Compound	Space group	System	Functional	Remark	top zone-centre optical mode [cm⁻¹]	experiment
ordered Cd0.25Hg0.75Te	P-4m2, no. 115	-	DFT (PBEsol)	without LO-TO splitting	146	-
gallium aluminum bismuth antimonide (Ga3Al2Bi3Sb2)	C2, no. 5	+1.6% biaxial strain in the (001) plane	DFT (r2SCAN)	without LO-TO splitting	289	-
Hf2ZrTa3Ti6	Cmmm	on the lattice of Hf2ZrTa3Mn6	DFT (PBEsol)	without LO-TO splitting	277	-
ordered Ga0.2Al0.8P0.2As0.8	Imm2, no. 44	at 6 GPa	DFT (r2SCAN)	without LO-TO splitting	469	-
cesium magnesium thallium fluoride (CsMgTlF4)	I4mm, no. 107	-	hybrid DFT (HSE06)	without LO-TO splitting	468	-
Mg-Zr-Ir-Rh compound MgZrIrRh	F-43m, no. 216	-	DFT (PBEsol)	without LO-TO splitting	304	-
AgAuSn	F-43m	-	PET-MAD-S 1.6 (machine-learned potential)	without LO-TO splitting	134	-
Zr-Au-Zn compound ZrAuZn	P6_3/mmc, no. 194	-	DFT (PBEsol)	without LO-TO splitting	244	-
MgCd2SeTe2	P3m1, no. 156	-	DFT (PBEsol)	without LO-TO splitting	246	-
ordered Al0.6Ga0.4Sb0.4As0.6	Cm, no. 8	-	PET-OMAD-S (machine-learned potential)	without LO-TO splitting	345	-
HfSeTe	P3m1	+3% biaxial strain in the (0001) plane	r2SCAN+D3(BJ)	without LO-TO splitting	191	-
HfHgCu4	F-43m	-	hybrid DFT (HSE06)	without LO-TO splitting	311	-
tin carbide (Sn5C)	P-6m2, no. 187	-	DFT (r2SCAN)	without LO-TO splitting	518	-
AlBN2	P-4m2, no. 115	at 5 GPa	DFT (r2SCAN)	without LO-TO splitting	968	-
zinc cadmium selenide (ZnCd2Se3)	P3m1, no. 156	-	PET-OMAD-S (machine-learned potential)	without LO-TO splitting	228	-
titanium platinum selenide (TiPt2Se6)	P-3m1, no. 164	at 6 GPa	r2SCAN+D3(BJ)	without LO-TO splitting	315	-
TaWNiCu	Pmmm	-	HSE12	without LO-TO splitting	236	-
Sc-Hf-Au compound Sc2HfAu2	P-3m1, no. 164	-	DFT (PBEsol)	without LO-TO splitting	205	-
Ti-Ag compound Ti2Ag	I4/mmm, no. 139	-	EAM (force field)	without LO-TO splitting	242	-
cesium cadmium phosphide (CsCdP)	P4/nmm, no. 129	-	DFT (PBEsol)	without LO-TO splitting	248	-
MgGaAsO	Pca2_1, no. 29	-	DFT (PBEsol)	without LO-TO splitting	444	-
sodium strontium aluminum hydride (NaSrAlH6)	F-43m, no. 216	+1.5% shear strain between [001] and [110]	DFT (r2SCAN)	without LO-TO splitting	1585	-
SrMg2Sn2	I4/mmm	-1.2% uniaxial strain along [110]	DFT (r2SCAN)	without LO-TO splitting	252	-
TaP	Cmcm	-	PET-MAD-S 1.6 (machine-learned potential)	without LO-TO splitting	448	TaP (I41md): highest zone-centre phonon = 411 cm⁻¹ (single crystal, Raman at room temperature)